Q: What does PBE+D3(BJ) give for In3TeSeS in No. 8 (under 1.5 GPa)?
A: The effective mass of electrons is 0.09 mₑ.

Task: estimate the GGA-PBEsol result for a sheet of tungsten(IV) telluride (biaxial in-plane strain ε = +2%).
Answer: average nearest-neighbour interatomic distance 2.720 Å, vertical distance between the top and bottom atoms 3.566 Å, shortest Te–neighbor distance in the first coordination shell 2.720 Å and first-shell Te bond distance (max.) 2.720 Å

Q: What does HSE06@PBE give for Hf2SSe3 in P-3m1 (+2% biaxial strain in the (0001) plane)?
A: The theoretical energy band gap is 1.33 eV.
Measurements on unstrained Hf2SSe3 (alloy, P-3m1) find a band gap of 1.35 eV (300 K, optical absorption edge).

Task: estimate the MACE-MPA-0 (machine-learned potential) result for Pb2ZrSnS6 in Cm (remark: doubtful: it relaxed to a cell whose proportions differ from the given one's by over 8%).
Answer: G_Hill 12.99 GPa, Young's modulus E in the Hill approximation 33.95 GPa, Hill-averaged Poisson ratio 0.307, longitudinal wave velocity of the polycrystalline aggregate 3.114 km/s, polycrystalline transverse sound velocity 1.645 km/s and Debye temperature from elastic wave velocities 179.8 K

Q: What does PET-MAD-S 1.6 (machine-learned potential) give for cubic perovskite lanthanum aluminum oxide (biaxially strained by +1% in the (001) plane)?
A: The strain energy Es is 2.505 meV per atom and the average of the two in-plane principal stresses (tension taken as positive) is 3.635 GPa.

Q: What does DFT-LDA give for AgCrTe2 in R3m?
A: The magnetic moment is 0.75 μB per atom.

Q: What does GGA-PBEsol give for MgTaNbO6 in P-421m (-1.6% uniaxial strain along [001])?
A: The volume per atom is 11.3 Å³/atom.

Task: estimate the PET-MAD-S 1.6 (machine-learned potential) result for NaLiNb2O4 in P-3m1 (remark: without LO-TO splitting).
Answer: highest Γ-point phonon frequency 652 1/cm

Task: estimate the PBEsol+D3(BJ) result for anatase TiO2 in I41/amd (-1% biaxial strain in the (001) plane).
Answer: static relative permittivity 40.6
In experiments on unstrained TiO2 (anatase, I41/amd), the static permittivity is 31 (average over directions).

Task: estimate the PBE+D4 result for a sheet of ordered Zn0.5Hg0.5Br2 (biaxial in-plane strain ε = +2.4%).
Answer: E_vac − E_CBM 4.89 eV

Task: estimate the PET-MAD-S 1.6 (machine-learned potential) result for LaBi2 in No. 64.
Answer: ΔHf -0.87 eV/atom

Task: estimate the GGA-PBE result for TiTa2Al9 in No. 69.
Answer: electronic density of states near the Fermi level (within about 0.4 eV) 0.265 states/eV per atom

Task: estimate the GGA-PBEsol result for sodium lanthanum titanate in No. 121 (remark: without LO-TO splitting).
Answer: highest Γ-point phonon frequency 818 1/cm

Q: What does DFT-LDA give for ordered W0.75Mo0.25S1.5Se0.5 in No. 44?
A: The theoretical energy band gap is 0.74 eV.

Q: What does GGA-PBEsol give for ordered InP0.75As0.25 in No. 8 (remark: without LO-TO splitting)?
A: The highest Γ-point phonon frequency is 325 1/cm.

Q: What does r²SCAN give for ReO3-type tungstic oxide (+1.2% strain applied along the [111] axis)?
A: The strain energy Es is 1.189 meV per atom and the axial stress under uniaxial loading (tensile positive) is 2.444 GPa.

Q: What does PBE+U give for Cs2In2Fe2O7 in No. 162?
A: The ΔHf is -1.71 eV/atom.

Q: What does r²SCAN give for Ge5Si9 in C2 (-0.8% biaxial strain in the (001) plane)?
A: The theoretical lowest direct bandgap is 1.127 eV.

Task: estimate the revTPSS result for MnZnSeTe in P3m1 (remark: not the ground state).
Answer: theoretical energy band gap 0.00 eV

Task: estimate the PET-OMAD-S (machine-learned potential) result for Ca3AsP in No. 221.
Answer: volume per atom 30.8 Å³/atom

Task: estimate the PET-MAD-S 1.6 (machine-learned potential) result for omeiite (OsAs2) in Pnnm.
Answer: volume per atom 17.2 Å³/atom
Experimentally, it has a volume of 16.66 Å³/atom (298 K, diffraction).

Task: estimate the PW91 result for SiO2 in P6222 (+1.5% biaxial strain in the (10-10) plane).
Answer: theoretical lowest direct bandgap 5.801 eV
As measured, unstrained SiO2 (P42/mnm) has an optical gap of 8.75 eV (single crystal, 290 K, optical absorption threshold).

Q: What does GGA-PBE give for B-niobia in No. 15 (uniaxially strained by +2% along [010], zero transverse strain)?
A: The theoretical lowest direct bandgap is 2.656 eV.
When unstrained Nb2O5 (orthorhombic T-phase, Pbam) is measured, the band gap is 3.42 eV (powder, UV-vis spectroscopy).

Q: What does GGA-PBEsol give for MnFe2Co2Ni7 in No. 38 (biaxially strained by -2.4% in the (001) plane)?
A: The volume per atom is 10.3 Å³/atom.